Computed values

formula	symmetry	system	theory	result	measured
Ag2In2SeS3	C2	-	PET-MAD-S 1.6 (machine-learned potential)	heat of formation -0.57 eV per atom	-
ordered GaTe0.25Se0.5S0.25	R3m	-2.25% axial strain in the [11-20] direction	PBE+D3(BJ)	average transverse strain 0.525 %	-
Al1 As1 P1 Tl1	P3m1	same cell size and shape as InAlPAs	PET-MAD-S 1.6+D3(BJ) (machine-learned potential)	C44 22.14 GPa; Voigt-Reuss-Hill Poisson ratio ν_VRH 0.336; longitudinal wave velocity of the polycrystalline aggregate 4.384 km s⁻¹; polycrystalline transverse sound velocity 2.181 km s⁻¹; θ_D from the mean sound velocity 252.8 K	-
Bi1 O6 Sr2 Ti1	P4/mmm	-	r²SCAN	volume per atom 13.9 Å^3/atom	-
vacancy-ordered double perovskite rubidium hexachlorotellurate(IV)	Fm-3m	-3.6% (001) biaxial strain, out-of-plane dimension fixed	AM05	calculated energy band gap 2.30 eV	unstrained Rb2TeCl6 (Fm-3m): optical gap = 2.38 eV (300 K, diffuse reflectance)
Bi1 Nb1	I41md	-0.8% isotropic strain within the (001) plane	PET-MAD-S 1.6 (machine-learned potential)	strain energy E_s 2.160 meV per atom; average in-plane normal stress (+ tensile, − compressive) -1.879 GPa	-
galaxite (manganese aluminum oxide)	-	-1.6% isotropic strain within the (001) plane	SevenNet-0 (machine-learned potential)	volume per atom 10.1 Å^3/atom	-
MnFe3	R-3m	+1% biaxial strain in the (11-20) plane	MEAM (force field)	strain energy E_s 2.366 meV per atom; average in-plane normal stress (+ tensile, − compressive) 3.128 GPa	-
rock-salt VN	Fm-3m	-	GFN1-xTB (tight binding)	longitudinal wave velocity of the polycrystalline aggregate 5.837 km s⁻¹; polycrystalline transverse sound velocity 2.604 km s⁻¹; θ_D from the mean sound velocity 432.6 K	Debye temperature = 527 K (NaCl type, 298 K, diffraction, X-ray Debye-Waller factors)
Na2Si2O5	P4/mmm	-	GGA-PBE	volume per atom 10.0 Å^3/atom	Na2Si2O5 (P21/c): volume = 13.09 Å³/atom (diffraction)
Ag1 In4 Ni1	I422	-	r²SCAN	calculated energy band gap 0.00 eV	-
niobium(IV) selenide (NbSe2)	-	sheet	r²SCAN	work function Φ 5.67 eV	-
ordered InBr0.5I0.5	Cm	-	HSE06@PBE	calculated energy band gap 0.92 eV	-
WMoTe4	Cm	at 4 GPa	PBE+D3(BJ)	lattice constant a 13.38 Å; unit-cell edge length b 3.454 Å; c lattice constant 5.983 Å; volumetric mass density 9.602 g/cm3; mean nearest-neighbour distance 2.698 Å; shortest Te–neighbor distance in the first coordination shell 2.695 Å	-
ordered CuGa0.5Al0.5S2	I-4	-	GGA-PBE	volume per atom 19.2 Å^3/atom	-
ordered ZrSn0.5Si0.5O4	Pmmm	-	r2SCAN+rVV10	calculated direct band gap 2.233 eV	-